Relaxed structures from a DFT study of Pb on Mo's site in MoTe2 (P63/mmc)

They can include metastable forms and reference structures, such as a clean host or a free molecule. Learned potentials proposed many of the starting structures, and made any amorphous part.

A periodic cell (Mo17PbTe36), relaxed in r2SCAN+rVV10:
54
Lattice="10.6266 0 0 5.3133 9.2029 0 0 0 14.1809" pbc="T T T"
Te 5.369 1.006 1.615
Te 12.409 7.225 1.613
Te 1.98 0.858 1.676
Te 8.714 0.934 1.725
Te 10.593 4.369 1.679
Te 8.919 7.199 1.692
Te 3.424 4.023 1.819
Te 7.072 4.099 1.775
Te 5.312 7.136 1.771
Mo 3.745 1.877 3.544
Mo 6.929 2.004 3.541
Pb 10.696 2.102 3.543
Mo 5.263 5.084 3.543
Mo 8.802 5.245 3.545
Mo 12.36 5.382 3.541
Mo 7.162 8.068 3.538
Mo 14.058 8.056 3.545
Mo 10.717 8.237 3.542
Te 3.423 4.023 5.266
Te 7.072 4.099 5.311
Te 5.314 7.136 5.315
Te 1.981 0.855 5.404
Te 8.714 0.933 5.361
Te 10.594 4.368 5.409
Te 8.918 7.202 5.391
Te 5.373 1.005 5.469
Te 12.406 7.221 5.472
Te 3.542 2.043 8.838
Te 7.087 2.046 8.84
Te 10.627 2.045 8.835
Te 5.305 5.107 8.832
Te 8.847 5.111 8.837
Te 12.396 5.112 8.838
Te 7.078 8.174 8.841
Te 14.173 8.184 8.838
Te 10.624 8.181 8.851
Mo 1.776 1.02 10.631
Mo 5.318 1.032 10.633
Mo 8.861 1.027 10.632
Mo 3.541 4.09 10.631
Mo 7.08 4.093 10.631
Mo 10.626 4.098 10.631
Mo 5.313 7.154 10.632
Mo 8.851 7.156 10.632
Mo 12.407 7.16 10.631
Te 3.541 2.044 12.425
Te 7.089 2.046 12.425
Te 10.627 2.046 12.427
Te 5.304 5.107 12.431
Te 8.847 5.111 12.422
Te 12.397 5.113 12.423
Te 7.079 8.174 12.425
Te 10.626 8.178 12.414
Te 14.173 8.182 12.423

A periodic cell (Mo17PbTe36, atomic moments summing to 1.8 μB), relaxed in r2SCAN+rVV10:
54
Lattice="10.6266 0 0 5.3133 9.2029 0 0 0 14.1809" pbc="T T T"
Te 1.968 0.859 1.668
Te 8.703 0.93 1.712
Te 5.337 1.002 1.651
Te 10.585 4.357 1.668
Te 8.897 7.189 1.671
Te 12.392 7.197 1.657
Te 3.488 4.058 1.805
Te 7.09 4.085 1.77
Te 5.311 7.155 1.762
Mo 3.693 1.935 3.542
Mo 6.945 2 3.542
Pb 10.732 2.125 3.542
Mo 5.315 5.114 3.543
Mo 8.81 5.271 3.544
Mo 12.381 5.303 3.543
Mo 7.18 8.062 3.54
Mo 14.078 8.078 3.542
Mo 10.659 8.208 3.542
Te 3.488 4.058 5.28
Te 7.09 4.083 5.316
Te 5.312 7.156 5.324
Te 1.969 0.857 5.412
Te 8.701 0.93 5.372
Te 5.338 1.002 5.434
Te 10.586 4.355 5.42
Te 8.896 7.19 5.413
Te 12.392 7.196 5.428
Te 3.54 2.045 8.839
Te 7.083 2.044 8.838
Te 10.625 2.043 8.835
Te 5.308 5.109 8.833
Te 8.848 5.111 8.839
Te 12.398 5.111 8.838
Te 7.078 8.176 8.843
Te 10.624 8.18 8.848
Te 14.168 8.181 8.838
Mo 1.774 1.023 10.632
Mo 5.315 1.03 10.632
Mo 8.857 1.025 10.632
Mo 3.543 4.091 10.632
Mo 7.081 4.092 10.631
Mo 10.627 4.096 10.631
Mo 5.312 7.155 10.632
Mo 8.852 7.158 10.632
Mo 12.404 7.158 10.632
Te 3.54 2.045 12.426
Te 7.085 2.044 12.425
Te 10.625 2.045 12.428
Te 5.308 5.108 12.43
Te 8.848 5.11 12.42
Te 12.398 5.111 12.424
Te 7.08 8.176 12.423
Te 10.626 8.178 12.417
Te 14.168 8.18 12.425

A periodic cell (Mo17PbTe36, charge +2, atomic moments summing to 1.6 μB), relaxed in r2SCAN+rVV10:
54
Lattice="10.6266 0 0 5.3133 9.2029 0 0 0 14.1809" pbc="T T T"
Te 5.33 0.99 1.637
Te 8.899 7.186 1.607
Te 12.379 7.203 1.642
Te 1.987 0.806 1.671
Te 7.088 4.082 1.748
Te 10.551 4.402 1.666
Te 5.308 7.151 1.739
Te 8.725 0.939 1.774
Te 3.497 4.067 1.803
Mo 3.703 1.939 3.544
Mo 6.934 2.014 3.541
Pb 10.853 2.197 3.542
Mo 5.345 5.13 3.543
Mo 8.731 5.332 3.548
Mo 12.389 5.313 3.542
Mo 7.2 7.967 3.537
Mo 14.083 8.058 3.544
Mo 10.634 8.195 3.543
Te 8.725 0.941 5.31
Te 3.497 4.064 5.282
Te 7.086 4.081 5.34
Te 5.309 7.152 5.344
Te 1.988 0.804 5.413
Te 5.334 0.989 5.449
Te 10.551 4.399 5.421
Te 12.377 7.199 5.442
Te 8.894 7.194 5.478
Te 3.537 2.043 8.841
Te 7.085 2.042 8.84
Te 10.624 2.043 8.829
Te 5.304 5.107 8.832
Te 8.843 5.108 8.844
Te 12.396 5.11 8.84
Te 7.072 8.172 8.846
Te 14.167 8.182 8.839
Te 10.622 8.179 8.853
Mo 1.766 1.024 10.632
Mo 5.316 1.03 10.63
Mo 8.862 1.026 10.631
Mo 3.544 4.092 10.631
Mo 7.076 4.091 10.632
Mo 10.625 4.088 10.63
Mo 5.309 7.152 10.632
Mo 8.848 7.156 10.631
Mo 12.404 7.159 10.633
Te 3.538 2.044 12.422
Te 7.086 2.042 12.424
Te 10.624 2.044 12.432
Te 5.304 5.107 12.431
Te 8.844 5.107 12.416
Te 12.395 5.109 12.421
Te 7.074 8.172 12.419
Te 10.622 8.177 12.412
Te 14.167 8.181 12.423

A periodic cell (Mo17PbTe36, charge +4), relaxed in r2SCAN+rVV10:
54
Lattice="10.6266 0 0 5.3133 9.2029 0 0 0 14.1809" pbc="T T T"
Te 5.331 0.987 1.622
Te 8.904 7.197 1.612
Te 12.369 7.18 1.614
Te 2.003 0.814 1.667
Te 10.566 4.415 1.675
Te 5.31 7.156 1.745
Te 8.69 0.907 1.787
Te 3.5 4.065 1.787
Te 7.089 4.082 1.76
Mo 3.723 1.961 3.543
Pb 10.84 2.186 3.523
Mo 5.319 5.123 3.549
Mo 8.745 5.335 3.548
Mo 7.208 7.98 3.543
Mo 14.055 8.023 3.543
Mo 10.657 8.2 3.544
Mo 6.902 2.008 3.551
Mo 12.435 5.332 3.556
Te 8.695 0.931 5.3
Te 3.497 4.065 5.311
Te 7.09 4.084 5.339
Te 5.311 7.163 5.343
Te 1.983 0.814 5.403
Te 10.571 4.397 5.409
Te 5.313 0.988 5.468
Te 8.909 7.189 5.478
Te 12.377 7.205 5.475
Te 3.538 2.047 8.847
Te 7.086 2.044 8.835
Te 10.617 2.042 8.819
Te 5.305 5.11 8.819
Te 8.84 5.106 8.844
Te 12.397 5.116 8.846
Te 7.07 8.173 8.846
Te 14.169 8.185 8.833
Te 10.62 8.181 8.852
Mo 1.752 1.038 10.631
Mo 5.33 1.03 10.627
Mo 8.855 1.018 10.63
Mo 3.552 4.096 10.629
Mo 7.069 4.098 10.63
Mo 10.631 4.074 10.629
Mo 5.314 7.146 10.628
Mo 8.846 7.152 10.629
Mo 12.408 7.173 10.633
Te 3.542 2.043 12.415
Te 7.091 2.041 12.422
Te 10.618 2.04 12.441
Te 5.307 5.108 12.439
Te 8.842 5.103 12.414
Te 12.399 5.108 12.413
Te 7.073 8.168 12.415
Te 10.621 8.175 12.41
Te 14.17 8.178 12.426

A periodic cell (Mo17PbTe36, charge -2), relaxed in r2SCAN+rVV10:
54
Lattice="10.6266 0 0 5.3133 9.2029 0 0 0 14.1809" pbc="T T T"
Te 1.979 0.81 1.598
Te 10.559 4.364 1.602
Te 5.328 0.992 1.658
Te 8.888 7.168 1.734
Te 12.387 7.175 1.671
Te 8.773 0.955 1.785
Te 3.449 4.024 1.8
Te 7.073 4.075 1.781
Te 5.305 7.123 1.781
Mo 3.648 1.911 3.545
Mo 6.936 1.992 3.542
Pb 10.922 2.207 3.542
Mo 5.274 5.07 3.545
Mo 8.835 5.197 3.547
Mo 12.34 5.246 3.544
Mo 7.151 8.095 3.544
Mo 14.074 8.056 3.548
Mo 10.664 8.2 3.545
Te 8.774 0.955 5.302
Te 3.448 4.026 5.291
Te 7.073 4.073 5.306
Te 5.306 7.122 5.312
Te 5.332 0.991 5.43
Te 8.888 7.167 5.356
Te 12.386 7.171 5.42
Te 1.984 0.809 5.488
Te 10.557 4.356 5.49
Te 3.539 2.03 8.843
Te 7.081 2.023 8.837
Te 10.621 2.029 8.841
Te 5.305 5.093 8.832
Te 8.841 5.095 8.841
Te 12.393 5.095 8.841
Te 7.071 8.154 8.841
Te 10.616 8.164 8.846
Te 14.164 8.168 8.833
Mo 1.773 1.001 10.634
Mo 5.312 1.013 10.639
Mo 8.851 1.007 10.636
Mo 3.539 4.076 10.636
Mo 7.076 4.07 10.635
Mo 10.62 4.085 10.638
Mo 5.305 7.14 10.637
Mo 8.844 7.14 10.636
Mo 12.4 7.143 10.634
Te 3.535 2.029 12.432
Te 7.084 2.024 12.44
Te 10.621 2.029 12.432
Te 5.305 5.093 12.44
Te 8.837 5.095 12.43
Te 12.396 5.098 12.429
Te 7.073 8.157 12.431
Te 10.619 8.159 12.427
Te 14.162 8.166 12.435

A periodic cell (Mo17PbTe36, charge -2, atomic moments summing to 1.6 μB), relaxed in r2SCAN+rVV10:
54
Lattice="10.6266 0 0 5.3133 9.2029 0 0 0 14.1809" pbc="T T T"
Te 1.96 0.884 1.647
Te 5.327 1.002 1.635
Te 10.608 4.366 1.622
Te 8.691 0.921 1.669
Te 8.881 7.208 1.68
Te 12.395 7.21 1.684
Te 3.481 4.051 1.815
Te 7.118 4.072 1.792
Te 5.314 7.136 1.767
Mo 3.698 1.912 3.543
Mo 6.935 1.96 3.538
Pb 10.683 2.118 3.538
Mo 5.31 5.093 3.542
Mo 8.859 5.287 3.543
Mo 12.357 5.285 3.542
Mo 7.157 8.077 3.541
Mo 14.108 8.093 3.547
Mo 10.644 8.241 3.543
Te 3.481 4.051 5.269
Te 7.12 4.069 5.288
Te 5.316 7.134 5.321
Te 1.961 0.885 5.431
Te 8.693 0.922 5.412
Te 5.334 1.003 5.448
Te 8.882 7.208 5.405
Te 12.391 7.205 5.403
Te 10.608 4.36 5.464
Te 3.542 2.044 8.838
Te 7.084 2.044 8.84
Te 10.627 2.048 8.835
Te 5.31 5.107 8.825
Te 8.848 5.112 8.837
Te 12.4 5.112 8.835
Te 7.076 8.175 8.837
Te 10.623 8.181 8.842
Te 14.173 8.181 8.833
Mo 1.775 1.021 10.631
Mo 5.315 1.028 10.635
Mo 8.86 1.025 10.632
Mo 3.547 4.092 10.632
Mo 7.079 4.093 10.632
Mo 10.627 4.101 10.633
Mo 5.314 7.149 10.633
Mo 8.851 7.158 10.632
Mo 12.405 7.16 10.628
Te 3.539 2.044 12.431
Te 7.087 2.044 12.431
Te 10.628 2.047 12.429
Te 5.31 5.106 12.44
Te 8.846 5.112 12.426
Te 12.402 5.114 12.425
Te 7.078 8.175 12.427
Te 10.627 8.175 12.422
Te 14.171 8.178 12.424

A periodic cell (Mo17PbTe36, charge -4), relaxed in r2SCAN+rVV10:
54
Lattice="10.6266 0 0 5.3133 9.2029 0 0 0 14.1809" pbc="T T T"
Te 1.981 0.902 1.637
Te 8.656 0.89 1.562
Te 10.647 4.313 1.643
Te 5.348 1 1.684
Te 8.901 7.17 1.725
Te 12.414 7.188 1.699
Te 3.518 4.057 1.802
Te 7.126 4.077 1.796
Te 5.332 7.164 1.803
Mo 7.007 1.984 3.543
Pb 10.599 2.015 3.55
Mo 12.398 5.249 3.549
Mo 7.196 8.123 3.549
Mo 3.684 1.953 3.55
Mo 5.316 5.089 3.551
Mo 8.892 5.215 3.552
Mo 14.104 8.12 3.558
Mo 10.669 8.197 3.551
Te 3.517 4.059 5.299
Te 7.128 4.072 5.295
Te 5.335 7.16 5.309
Te 5.359 0.999 5.414
Te 8.9 7.17 5.377
Te 12.41 7.176 5.406
Te 1.987 0.899 5.459
Te 8.656 0.891 5.537
Te 10.645 4.304 5.461
Te 3.545 2.049 8.846
Te 7.083 2.047 8.849
Te 10.627 2.05 8.842
Te 5.315 5.116 8.818
Te 8.85 5.114 8.842
Te 12.399 5.11 8.84
Te 7.078 8.17 8.839
Te 10.626 8.187 8.844
Te 14.174 8.181 8.836
Mo 1.778 1.018 10.636
Mo 5.314 1.034 10.647
Mo 8.86 1.025 10.64
Mo 3.556 4.1 10.64
Mo 7.074 4.1 10.639
Mo 10.627 4.103 10.646
Mo 5.315 7.146 10.642
Mo 8.854 7.159 10.64
Mo 12.406 7.156 10.634
Te 3.539 2.048 12.441
Te 7.089 2.048 12.444
Te 10.63 2.045 12.439
Te 8.844 5.114 12.441
Te 12.404 5.115 12.436
Te 7.081 8.176 12.44
Te 10.631 8.178 12.438
Te 14.17 8.178 12.433
Te 5.317 5.113 12.464

A periodic cell (Mo17PbTe36, charge -3, atomic moments summing to 0.8 μB), relaxed in r2SCAN+rVV10:
54
Lattice="10.6266 0 0 5.3133 9.2029 0 0 0 14.1809" pbc="T T T"
Te 1.999 0.854 1.589
Te 10.617 4.351 1.596
Te 8.725 0.925 1.716
Te 5.339 1 1.665
Te 8.912 7.177 1.728
Te 12.405 7.178 1.68
Te 3.491 4.042 1.813
Te 7.115 4.083 1.793
Te 5.332 7.149 1.794
Mo 3.668 1.922 3.55
Mo 6.955 1.991 3.545
Pb 10.801 2.133 3.549
Mo 5.309 5.087 3.55
Mo 12.365 5.251 3.55
Mo 7.195 8.117 3.549
Mo 8.887 5.218 3.552
Mo 14.087 8.069 3.555
Mo 10.686 8.21 3.55
Te 3.491 4.043 5.286
Te 7.114 4.08 5.302
Te 5.334 7.147 5.312
Te 8.725 0.926 5.383
Te 5.344 0.999 5.432
Te 8.912 7.177 5.374
Te 12.403 7.171 5.423
Te 2.003 0.854 5.506
Te 10.615 4.343 5.509
Te 3.541 2.046 8.848
Te 7.081 2.042 8.847
Te 10.624 2.046 8.845
Te 5.31 5.112 8.83
Te 8.846 5.112 8.844
Te 12.397 5.109 8.842
Te 7.075 8.17 8.842
Te 10.62 8.182 8.849
Te 14.169 8.182 8.838
Mo 1.775 1.016 10.638
Mo 5.312 1.031 10.647
Mo 8.855 1.023 10.641
Mo 3.547 4.094 10.641
Mo 7.078 4.092 10.64
Mo 10.623 4.101 10.644
Mo 5.311 7.153 10.642
Mo 8.847 7.156 10.641
Mo 12.403 7.155 10.635
Te 3.536 2.046 12.44
Te 7.086 2.043 12.444
Te 10.625 2.043 12.437
Te 8.841 5.112 12.438
Te 12.4 5.113 12.435
Te 7.078 8.174 12.438
Te 10.624 8.174 12.434
Te 14.165 8.179 12.436
Te 5.311 5.11 12.452

A periodic cell (Mo17PbTe36, charge -1, atomic moments summing to 0.9 μB), relaxed in r2SCAN+rVV10 with forces of up to 0.11 eV/Å left:
54
Lattice="10.6266 0 0 5.3133 9.2029 0 0 0 14.1809" pbc="T T T"
Te 5.342 0.986 1.633
Te 1.959 0.836 1.671
Te 8.725 0.928 1.739
Te 10.577 4.351 1.655
Te 8.897 7.182 1.685
Te 12.395 7.194 1.657
Te 3.457 4.024 1.825
Te 7.087 4.068 1.78
Te 5.305 7.115 1.768
Mo 3.701 1.874 3.546
Mo 6.928 1.97 3.543
Pb 10.758 2.136 3.544
Mo 5.298 5.078 3.545
Mo 8.823 5.25 3.547
Mo 12.339 5.302 3.545
Mo 7.159 8.051 3.543
Mo 14.08 8.06 3.548
Mo 10.671 8.215 3.545
Te 3.456 4.023 5.266
Te 7.087 4.067 5.309
Te 5.307 7.115 5.324
Te 1.961 0.834 5.415
Te 8.726 0.928 5.351
Te 10.577 4.348 5.438
Te 8.896 7.184 5.406
Te 12.393 7.193 5.434
Te 5.345 0.985 5.457
Te 3.539 2.028 8.841
Te 7.085 2.028 8.841
Te 10.624 2.031 8.84
Te 5.304 5.091 8.835
Te 8.845 5.096 8.842
Te 12.395 5.097 8.84
Te 7.074 8.159 8.843
Te 10.621 8.165 8.85
Te 14.169 8.168 8.838
Mo 1.774 1.005 10.635
Mo 5.314 1.015 10.637
Mo 8.856 1.01 10.636
Mo 3.539 4.074 10.636
Mo 7.079 4.075 10.636
Mo 10.625 4.084 10.636
Mo 5.309 7.138 10.636
Mo 8.848 7.142 10.636
Mo 12.404 7.144 10.635
Te 3.538 2.028 12.432
Te 7.087 2.028 12.434
Te 10.624 2.031 12.432
Te 5.304 5.091 12.437
Te 8.844 5.096 12.427
Te 12.397 5.098 12.43
Te 7.076 8.159 12.43
Te 10.623 8.162 12.422
Te 14.168 8.166 12.431

A periodic cell (Mo17PbTe36, charge -1, atomic moments summing to 2.5 μB), relaxed in r2SCAN+rVV10:
54
Lattice="10.6266 0 0 5.3133 9.2029 0 0 0 14.1809" pbc="T T T"
Te 1.974 0.877 1.643
Te 8.674 0.914 1.645
Te 10.605 4.351 1.642
Te 5.333 1.002 1.664
Te 8.89 7.186 1.679
Te 12.39 7.198 1.671
Te 3.495 4.064 1.801
Te 7.099 4.081 1.777
Te 5.312 7.166 1.771
Mo 3.683 1.949 3.542
Mo 6.964 1.993 3.541
Pb 10.671 2.09 3.542
Mo 5.311 5.112 3.542
Mo 8.829 5.26 3.543
Mo 12.384 5.286 3.542
Mo 7.182 8.08 3.541
Mo 14.08 8.098 3.544
Mo 10.652 8.206 3.542
Te 3.494 4.064 5.284
Te 7.1 4.08 5.306
Te 5.314 7.165 5.316
Te 1.975 0.876 5.436
Te 8.673 0.915 5.439
Te 5.336 1.001 5.42
Te 10.606 4.348 5.445
Te 8.891 7.185 5.404
Te 12.388 7.195 5.413
Te 3.542 2.046 8.84
Te 7.082 2.046 8.84
Te 10.626 2.045 8.836
Te 5.31 5.111 8.829
Te 8.849 5.112 8.838
Te 12.399 5.111 8.836
Te 7.079 8.176 8.839
Te 10.624 8.183 8.844
Te 14.171 8.18 8.837
Mo 1.776 1.023 10.632
Mo 5.316 1.029 10.634
Mo 8.857 1.025 10.632
Mo 3.547 4.094 10.632
Mo 7.08 4.095 10.632
Mo 10.628 4.097 10.631
Mo 5.315 7.153 10.632
Mo 8.853 7.159 10.631
Mo 12.404 7.159 10.63
Te 3.541 2.046 12.428
Te 7.085 2.046 12.428
Te 10.627 2.045 12.428
Te 5.311 5.109 12.436
Te 8.849 5.111 12.423
Te 12.4 5.112 12.424
Te 7.081 8.175 12.425
Te 10.627 8.177 12.42
Te 14.17 8.177 12.423

A periodic cell (Mo17PbTe36, charge +1, atomic moments summing to 0.9 μB), relaxed in r2SCAN+rVV10 with forces of up to 0.11 eV/Å left:
54
Lattice="10.6266 0 0 5.3133 9.2029 0 0 0 14.1809" pbc="T T T"
Te 5.356 1.005 1.638
Te 12.394 7.201 1.631
Te 1.977 0.854 1.668
Te 8.703 0.923 1.704
Te 10.586 4.369 1.675
Te 8.905 7.199 1.67
Te 3.466 4.043 1.794
Te 7.081 4.089 1.772
Te 5.311 7.147 1.76
Mo 3.719 1.928 3.541
Pb 10.71 2.112 3.54
Mo 5.287 5.101 3.543
Mo 8.797 5.268 3.543
Mo 12.398 5.337 3.545
Mo 7.173 8.055 3.543
Mo 14.059 8.062 3.534
Mo 10.688 8.218 3.543
Mo 6.937 1.998 3.551
Te 3.464 4.048 5.292
Te 7.081 4.091 5.318
Te 5.31 7.15 5.321
Te 1.972 0.85 5.409
Te 8.701 0.929 5.38
Te 5.346 1.003 5.448
Te 10.591 4.368 5.415
Te 8.908 7.191 5.417
Te 12.403 7.21 5.453
Te 3.541 2.044 8.84
Te 7.085 2.045 8.839
Te 10.626 2.044 8.834
Te 5.306 5.108 8.833
Te 8.847 5.111 8.84
Te 12.398 5.111 8.84
Te 7.078 8.175 8.844
Te 14.172 8.181 8.842
Te 10.626 8.181 8.852
Mo 1.773 1.024 10.632
Mo 5.317 1.032 10.631
Mo 8.86 1.027 10.632
Mo 3.543 4.092 10.631
Mo 7.079 4.093 10.63
Mo 10.627 4.094 10.631
Mo 5.312 7.153 10.633
Mo 8.852 7.157 10.632
Mo 12.407 7.159 10.633
Te 3.541 2.045 12.424
Te 7.087 2.046 12.423
Te 10.626 2.046 12.429
Te 5.307 5.107 12.43
Te 8.848 5.11 12.419
Te 12.397 5.111 12.421
Te 7.079 8.175 12.421
Te 10.627 8.179 12.413
Te 14.17 8.18 12.424

A periodic cell (Mo17PbTe36, charge +1, atomic moments summing to 2.5 μB), relaxed in r2SCAN+rVV10:
54
Lattice="10.6266 0 0 5.3133 9.2029 0 0 0 14.1809" pbc="T T T"
Te 5.329 0.989 1.623
Te 12.377 7.198 1.632
Te 1.976 0.842 1.664
Te 10.576 4.374 1.656
Te 8.902 7.192 1.665
Te 8.698 0.925 1.781
Te 3.493 4.062 1.799
Te 7.088 4.089 1.765
Te 5.313 7.148 1.754
Mo 3.701 1.941 3.542
Mo 6.916 2.011 3.542
Pb 10.823 2.184 3.544
Mo 5.315 5.114 3.542
Mo 8.809 5.278 3.544
Mo 12.39 5.307 3.542
Mo 14.073 8.045 3.542
Mo 7.184 8.056 3.539
Mo 10.664 8.213 3.542
Te 8.697 0.926 5.304
Te 3.493 4.061 5.285
Te 7.089 4.088 5.321
Te 5.314 7.149 5.329
Te 1.979 0.839 5.419
Te 10.577 4.374 5.43
Te 8.901 7.194 5.418
Te 5.329 0.989 5.46
Te 12.378 7.197 5.45
Te 3.538 2.044 8.843
Te 7.084 2.042 8.84
Te 10.623 2.042 8.832
Te 5.306 5.107 8.833
Te 8.845 5.109 8.842
Te 12.396 5.11 8.841
Te 7.075 8.172 8.844
Te 10.622 8.179 8.85
Te 14.168 8.181 8.84
Mo 1.768 1.023 10.632
Mo 5.316 1.028 10.632
Mo 8.86 1.026 10.632
Mo 3.544 4.092 10.632
Mo 7.077 4.091 10.632
Mo 10.625 4.09 10.631
Mo 5.31 7.153 10.633
Mo 8.851 7.157 10.632
Mo 12.403 7.159 10.633
Te 3.538 2.044 12.423
Te 7.085 2.043 12.425
Te 10.623 2.044 12.431
Te 5.306 5.107 12.432
Te 8.845 5.109 12.419
Te 12.396 5.11 12.421
Te 7.076 8.173 12.421
Te 10.623 8.177 12.415
Te 14.168 8.181 12.424

A periodic cell (Mo17PbTe36, charge +3, atomic moments summing to 0.8 μB), relaxed in r2SCAN+rVV10 with forces of up to 0.16 eV/Å left:
54
Lattice="10.6266 0 0 5.3133 9.2029 0 0 0 14.1809" pbc="T T T"
Te 5.338 0.991 1.633
Te 8.895 7.191 1.608
Te 12.37 7.193 1.627
Te 1.984 0.803 1.666
Te 10.541 4.407 1.673
Te 5.301 7.149 1.734
Te 8.722 0.932 1.783
Te 3.486 4.059 1.787
Te 7.079 4.078 1.752
Mo 3.708 1.947 3.538
Pb 10.858 2.199 3.546
Mo 5.32 5.121 3.543
Mo 8.722 5.326 3.546
Mo 12.407 5.324 3.545
Mo 7.188 7.968 3.537
Mo 14.062 8.04 3.535
Mo 10.643 8.197 3.544
Mo 6.918 2.01 3.555
Te 8.711 0.937 5.315
Te 3.484 4.059 5.296
Te 7.076 4.083 5.344
Te 5.301 7.152 5.343
Te 1.984 0.793 5.41
Te 10.546 4.406 5.417
Te 5.317 0.99 5.457
Te 8.895 7.189 5.476
Te 12.378 7.204 5.458
Te 3.537 2.046 8.845
Te 7.085 2.043 8.832
Te 10.621 2.042 8.825
Te 5.305 5.109 8.824
Te 8.842 5.106 8.843
Te 12.399 5.111 8.845
Te 7.07 8.173 8.847
Te 14.17 8.183 8.835
Te 10.623 8.18 8.856
Mo 1.76 1.027 10.633
Mo 5.323 1.034 10.628
Mo 8.858 1.024 10.631
Mo 3.553 4.098 10.633
Mo 7.07 4.091 10.63
Mo 10.624 4.083 10.63
Mo 5.306 7.148 10.633
Mo 8.845 7.154 10.632
Mo 12.411 7.165 10.635
Te 3.54 2.046 12.42
Te 7.088 2.043 12.426
Te 10.62 2.042 12.436
Te 5.307 5.107 12.441
Te 8.842 5.105 12.417
Te 12.396 5.108 12.419
Te 7.072 8.172 12.42
Te 10.623 8.178 12.409
Te 14.168 8.181 12.431

A periodic cell (Mo17PbTe36, charge -2), relaxed in r2SCAN+rVV10:
54
Lattice="10.6266 0 0 5.3133 9.2029 0 0 0 14.1809" pbc="T T T"
Te 8.69 0.869 1.638
Te 5.389 1.011 1.677
Te 10.68 4.351 1.67
Te 8.929 7.183 1.743
Te 12.428 7.197 1.704
Te 1.945 0.93 1.768
Te 3.531 4.053 1.834
Te 7.151 4.082 1.792
Te 5.356 7.135 1.805
Mo 3.749 1.93 3.57
Mo 7.023 2.01 3.563
Pb 10.507 2.133 3.558
Mo 5.349 5.076 3.569
Mo 8.892 5.221 3.568
Mo 12.405 5.28 3.57
Mo 7.198 8.1 3.568
Mo 14.126 8.09 3.569
Mo 10.705 8.224 3.568
Te 3.531 4.055 5.305
Te 7.152 4.079 5.341
Te 5.357 7.134 5.336
Te 1.94 0.932 5.364
Te 8.93 7.183 5.393
Te 12.426 7.196 5.433
Te 8.697 0.871 5.485
Te 5.394 1.011 5.458
Te 10.681 4.338 5.463
Te 3.541 2.041 8.855
Te 7.083 2.045 8.863
Te 10.626 2.045 8.86
Te 5.307 5.107 8.852
Te 8.85 5.112 8.858
Te 12.399 5.112 8.859
Te 7.079 8.177 8.855
Te 10.625 8.181 8.865
Te 14.17 8.177 8.858
Mo 1.778 1.018 10.655
Mo 5.312 1.03 10.658
Mo 8.855 1.02 10.655
Mo 3.543 4.085 10.657
Mo 7.082 4.093 10.656
Mo 10.627 4.101 10.656
Mo 5.315 7.155 10.655
Mo 8.849 7.158 10.655
Mo 12.405 7.158 10.657
Te 10.626 2.045 12.45
Te 10.624 8.177 12.447
Te 3.538 2.04 12.46
Te 7.086 2.045 12.454
Te 5.308 5.108 12.46
Te 8.848 5.112 12.452
Te 12.4 5.112 12.451
Te 7.081 8.177 12.458
Te 14.171 8.178 12.451
